Q: What does r2SCAN+rVV10 give for Ag2HgBr4 (space group I-4)?
A: The net magnetization is 0.00 μ_B/atom.

Q: What does r2SCAN give for LuCo2 (space group P63/mmc)?
A: The net magnetization is 0.86 μ_B/atom.

Q: What does r2SCAN+rVV10 give for NbSCl (space group P2<sub>1</sub>/m, No. 11)?
A: The net magnetization is 0.00 μ_B/atom.

Q: What does HSE06 give for lutetium sulfide (Lu<sub>2</sub>S<sub>3</sub>) (space group Pnma, No. 62)?
A: The computed energy band gap is 1.48 eV.
In experiments on Lu2S3 (R-3c), the band gap is 3.2 eV.